* BiSiTe3 [#162]: HSE06, with r2SCAN's spin-orbit correction theoretical absorber band gap in the cell 0.44 eV; vs measured: BiSiTe3 (R-3): band gap 0.25 eV (infrared absorption edge)
* copper mercury telluride CuHgTe2 [#122], (101)-oriented surface: r2SCAN+rVV10 surface energy per unit area 0.5 J/m²
* zinc indium tin oxide ZnIn2SnO6 [#146], light: lamp, lifetime: 1, gap: HSE06, bands: semilocal: AMSET (on r2SCAN's bands) electron mobility in the cell 300.0 cm²/(V s), hole mobility in the cell 4.0 cm²/(V s)
* Ba2Ru3O10 [C2/m]: r2SCAN shear modulus 52.6 GPa, Young's modulus E 137 GPa